{"compound": "CoNiB", "space_group": "Ima2", "method": "MACE-MPA-0 (machine-learned potential)", "remark": "without LO-TO splitting", "highest zone-center phonon frequency [cm⁻¹]": 487}
{"compound": "CGe₃", "space_group": "P3̄m1", "method": "PET-OMat-S (machine-learned potential)", "shear modulus (Hill average) [GPa]": 44.36, "Young's modulus (Hill average) [GPa]": 109.5, "elastic constant C11 [GPa]": 114.5, "elastic constant C12 [GPa]": 23.52, "elastic constant C13 [GPa]": 46.25, "elastic constant C33 [GPa]": 181.0}
{"compound": "Ga2AlAs2Sb", "space_group": "P3m1", "system": "+1.5% uniaxial strain along [11-20]", "method": "r2SCAN", "energy relative to the unstrained cell [meV/atom]": 1.824, "uniaxial stress, positive in tension [GPa]": 1.555}
{"compound": "Bi₂Se₃ (bismuth selenide)", "space_group": "Pnma", "system": "-2.4% biaxial strain parallel to (010)", "method": "HSE06@PBE", "calculated band gap [eV]": 1.16, "experiment": "unstrained Bi2Se3 (tetradymite type, R-3m): band gap 0.28 eV"}
{"compound": "Pb₄SSeTe₂", "space_group": "P2/m", "method": "PBE", "shortest distance from Te to its first shell of neighbours [Å]": 3.239, "longest distance from Te to its first shell of neighbours [Å]": 3.287}
{"compound": "GeSi11", "space_group": "Cm", "system": "-2.4% biaxial strain in the (001) plane", "method": "LDA", "energy relative to the unstrained cell [meV/atom]": 14.30, "mean in-plane stress, positive in tension [GPa]": -4.966}
{"compound": "AlGaSe₃ (aluminum gallium selenide)", "space_group": "R32", "method": "MACE-MPA-0 (machine-learned potential)", "shear modulus (Hill average) [GPa]": 23.01, "Young's modulus (Hill average) [GPa]": 61.91, "elastic constant C11 [GPa]": 106.2, "elastic constant C12 [GPa]": 59.47, "elastic constant C13 [GPa]": 38.50, "elastic constant C33 [GPa]": 115.0}
{"compound": "TaNbC (tantalum niobium carbide)", "space_group": "P3m1", "system": "+0.75% biaxial strain parallel to (0001)", "method": "PET-MAD-S 1.6 (machine-learned potential)", "volume [Å³ per atom]": 14.1}
{"compound": "InSe", "system": "sheet", "method": "LDA", "electron affinity [eV]": 4.89}
{"compound": "NbZrCN", "space_group": "P4/mmm", "system": "-1.5% uniaxial strain along [100]", "method": "MACE-MPA-0 (machine-learned potential)", "volume [Å³ per atom]": 11.7}
{"compound": "Ba₂BiTaO₆ (barium bismuth tantalum oxide)", "space_group": "I4/m", "method": "r2SCAN", "calculated band gap [eV]": 3.05, "experiment": "Ba2BiTaO6 (R-3): band gap 3.2 eV (film, 40 nm, optical absorption)"}
{"compound": "zinc-blende FeN", "space_group": "F4̄3m", "system": "-1.6% uniaxial deformation along [110]", "method": "r2SCAN", "density of states within about 0.2 eV of the Fermi level [states/eV per atom]": 0.541, "mean Fermi velocity [10⁵ m/s]": 4.117}
{"compound": "ordered CdS₀.₅Se₀.₅", "space_group": "P3m1", "method": "LDA", "volume [Å³ per atom]": 26.0}
{"compound": "alpha-PbO2-type O₂Ti", "system": "-0.5% uniaxial deformation along [001]", "method": "r2SCAN", "lowest optical phonon at the zone centre (negative if imaginary) [cm⁻¹]": 149.1}
{"compound": "Ba₂ZrTiO₆ (barium zirconium titanium oxide)", "space_group": "Pmm2", "system": "-1% biaxial strain parallel to (001)", "method": "PBEsol", "volume [Å³ per atom]": 13.7}
{"compound": "Li-Bi compound Li₂Bi", "space_group": "Fd3̄m", "method": "PBE", "density [g/cm³]": 5.795, "mean distance to the nearest neighbour [Å]": 2.989, "lattice constant a [Å]": 7.994, "mean distance from the Li site to its 6 nearest neighbours [Å]": 2.826}
{"compound": "B1 AgF", "system": "+1.2% uniaxial deformation along [001]", "method": "LDA", "density [g/cm³]": 7.667, "mean distance to the nearest neighbour [Å]": 2.381, "shortest distance from F to its first shell of neighbours [Å]": 2.381, "longest distance from F to its first shell of neighbours [Å]": 2.423, "mean transverse strain [%]": -0.532, "experiment": "unstrained AgF (Fm-3m): density 7.076 g/cm³ (293 K)"}
{"compound": "CsH₂O₄Sb", "space_group": "P2₁", "system": "-2.25% biaxial strain parallel to (001)", "method": "MACE-MPA-0 (machine-learned potential)", "volume [Å³ per atom]": 18.2}
{"compound": "ordered Zr₀.₈Ti₀.₂O₂", "space_group": "R3̄m", "method": "PBE", "remark": "doubtful: it includes the strain energy of another functional's geometry", "formation energy [eV per atom]": -3.22}
{"compound": "AlBiO₂Te", "space_group": "I4mm", "method": "MACE-MPA-0 (machine-learned potential)", "lowest optical phonon at the zone centre (negative if imaginary) [cm⁻¹]": 72.64}
{"compound": "ordered Hf₀.₇₅Ti₀.₂₅W₂", "space_group": "R3m", "system": "-0.8% uniaxial deformation along [0001]", "method": "PBEsol", "calculated band gap [eV]": 0.00}
{"compound": "C14 Fe₂Hf", "system": "pressure: 15 GPa", "method": "RPBE", "net magnetic moment [μB per atom]": 0.96, "experiment": "Fe2Hf (Fd-3m) at ambient pressure: saturation moment per atom 1.12 μB (4.2 K, saturation magnetization)"}
{"compound": "PbNb₂O₆ (lead niobium oxide)", "space_group": "R3", "system": "+0.5% biaxial strain parallel to (0001)", "method": "PBE", "strain normal to the (0001) plane [%]": -0.045}
{"compound": "MgCdZnO3", "space_group": "P3m1", "system": "+1.5% uniaxial strain along [1-100]", "method": "PBE", "remark": "doubtful", "hole mass (harmonic mean over directions) [m_e]": 1.122}